compound, space group, theory, computed energy gap [eV], lab value
B3Ba2FS6, P-6, HSE06, 3.83, -
Cl3Na4PZn, P4/nmm, HSE06, 2.03, -
Cl6HgPd, P-31c, HSE06, 1.68, -
Cl2HfO, P2_1/m, r2SCAN+rVV10, 4.25, -
BiCl3, R-3, r2SCAN+D4, 3.56, -
Ba2NO3Ta, Immm, HSE06, 1.87, -
F4NaSb, P2/c, DD-r2SCANH with spin-orbit coupling, 7.64, -
delafossite CuGaO2, -, r²SCAN, 1.30, "band gap = 2.55 eV (powder, optical absorption)"
CsNa2AsS4, I-42m, GW (G0W0 from r2SCAN), 4.35, -
La4O5Se, P-3m1, HSE06, 3.49, -
AsBMgO4, Pnma, an optimally tuned hybrid with spin-orbit coupling, 6.81, -
Ru4Y3Zn7, Immm, r²SCAN, 0.00, -